Gd2CBr2 [P-3m1]; r2SCAN+rVV10 (remark: the magnetic order is undecided); largest atom-resolved magnetic moment: 6.95 Bohr magnetons; volume magnetization μ_0M: 1.34 T; ferromagnetic stabilization energy relative to the lowest competing magnetic order: -0.3 meV per magnetic atom
K3VO8C [Cm]; r2SCAN; cell volume per atom: 14.8 Å^3/atom [observed: volume = 15.14 Å³/atom (296 K, diffraction)]
CdLa2Te4 [Fd-3m]; r2SCAN+rVV10; theoretical band gap: 0.48 eV
BaB2O4 [Pbcn]; DD-r2SCANH with spin-orbit coupling; theoretical band gap: 8.54 eV [observed: BaB2O4 (β, R3c): band gap = 6.2 eV (single crystal, 298 K, direct)]
Be2MgSe3 [Cmc2_1]; r2SCAN; ε_elec from r2SCAN: 5.16
Ga8Pt3Np3 [Immm]; r2SCAN; cell volume per atom: 18.5 Å^3/atom
Cr3Ni2Li4O9 [C2]; r2SCAN+U; ρ: 4.80 g cm⁻³; E_compound − E_competing phases: 39 meV atom⁻¹; density of states at the Fermi level: 0.39 per eV per atom
LuGaB2O6 [R-3]; PBE; ΔH_f: -2.57 eV atom⁻¹
CrKCs2Cl6 [Fm-3m]; r2SCAN+U+rVV10; net magnetic moment μ: 0.00 μ_B/atom
IrOsRe [Pnma]; r2SCAN; ΔH_f: -0.19 eV atom⁻¹
Cu5LuS4 [Pm]; r2SCAN; ρ: 6.17 g cm⁻³; E_coh: 4.26 eV atom⁻¹ [observed: Cu5LuS4 (hexagonal Cu5RTe4 type): density = 5.6 g/cm³ (X-ray density)]
Sc2TcO5 [Cmcm]; a learned potential, on a structure that the potential relaxed and DFT didn't; equilibrium volume V_0 from ML force field relaxation only (no DFT relaxation): 12.76 Å^3/atom; MLIP formation energy (MLIP-relaxed structure, no DFT relaxation): -2.962 eV atom⁻¹; MLP-predicted formation energy with respect to competing phases for a structure relaxed by the MLP only, without DFT: 98 meV atom⁻¹
Sb3O4Cl [P2/c]; HSE06; theoretical band gap: 3.81 eV
Pb3Tl4Te2Se3 [R-3m]; r2SCAN+rVV10; bulk modulus K: 29 GPa
La2LiAsO6 [R-3]; r2SCAN; cell volume per atom: 11.4 Å^3/atom
CrHfGe [Pnma]; PBE; cell volume per atom: 16.3 Å^3/atom
double perovskite ReCaBa2O6 [I4/m]; PBE; net magnetic moment μ: 0.00 μ_B/atom
CdNaRbTe2 [I-4m2]; HSEsol; ΔH_f: -0.90 eV atom⁻¹
InOsLa3 [Pm-3m]; r2SCAN; ΔH_f: -0.30 eV atom⁻¹
AuBiBr6 [C2/c]; r2SCAN+rVV10; ΔH_f: -0.50 eV atom⁻¹
Ag5PTe4 [Cmc21]; r2SCAN+rVV10; ΔH_f: 0.01 eV atom⁻¹
V2TiCl6 [C2/m]; r2SCAN+rVV10; largest atom-resolved magnetic moment: 2.41 Bohr magnetons; volume magnetization μ_0M: 0.00 T; ferromagnetic stabilization energy relative to the lowest competing magnetic order: -68 meV per magnetic atom
HfSeS [P3m1]; HSE06; theoretical E_g^dir: 2.45 eV
La2AcAu3Sb4 [I-42d]; HSE06; theoretical band gap: 0.86 eV